Calculated properties

DFT (PBE) run on Cs5Ca2As3 [I4/mmm] finished: C44 = 7.86 GPa, highest Γ-point phonon frequency of the simulation cell = 172.0 cm⁻¹, Voigt-Reuss-Hill Poisson ratio ν_VRH = 0.255, vL (polycrystal) = 2.782 km/s, vt (polycrystal) = 1.596 km/s, θD from elastic constants = 154.0 K
EAM (force field) run on L12 TaCo3(111), 8.3 Å film finished: surface energy = 2.1 J/m2
DFT-LDA run on 2H-tungsten(IV) selenide, V_W^0, 24-atom cell (remark: doubtful) finished: net magnetic moment of the simulation cell (spin only) = 0.002 μ_B, maximum site-projected spin moment = 0.000 μ_B
rev-vdW-DF2 run on orthorhombic tin(II) selenide [Pnma, No. 62], sheet, 1 layer (remark: doubtful) finished: cleaving energy = 0.5 J/m2
RPBE run on rhombohedral CoZnAsBr(11-20) [R3m, No. 160], 5.3 Å film finished: density of states within about 0.2 eV of the Fermi energy = 0.780 states/eV per atom
DFT-LDA run on W2S3Te [P3m1], P substituting for S (site 3 of 3), 1 in 12 finished: calculated occupied-unoccupied gap = 0.000 eV
HSEsol run on InN (indium(III) nitride), (11-20)-oriented surface, 7.2 Å film finished: calculated lowest direct band-gap energy E_dir = 1.309 eV; vs lab value: bulk InN (wurtzite, P63mc): band gap = 0.7 eV (298 K, approximate)
DFT (PBEsol) run on monoclinic scandium indium aluminum nitride (Sc3In2AlN6) [C2/m, No. 12], (100)-oriented surface, 9.5 Å film finished: nearest-neighbor distance averaged over all atoms = 2.129 angstrom, vertical distance between the film's topmost and bottommost nuclei = 7.830 angstrom, smallest interatomic separation = 2.009 angstrom
DFT (PBE) run on orthorhombic Ir-Co compound IrCo2 [Immm, No. 71], V_Co^0, under +4.5% of biaxial strain in the (010) plane, 24-atom cell finished: average outward relaxation of the first-neighbor shell around the defect = -0.021 angstrom, maximum host-atom displacement = 0.135 angstrom
DFT (PBEsol) run on CuPt-type In0.5Ga0.5As(11-20), 4.2 Å film finished: ionisation energy = 5.2 eV
rSCAN run on orthorhombic germanium(II) sulfide, sheet, 4 layers finished: electron affinity (EA) = 3.6 eV; vs lab value: GeS (Pnma): electron affinity = 4.11 eV (photoemission ionisation energy minus band gap)
DFT (PBE) run on NiAs-type chromium(II) telluride finished: density of states within about 0.4 eV of the Fermi energy = 0.566 states/eV per atom, spin polarization around the Fermi energy = 44.36 %, maximum site-projected spin moment = 4.082 μ_B; vs lab value: ordered moment = 2.45 μB (NiAs type, for Cr)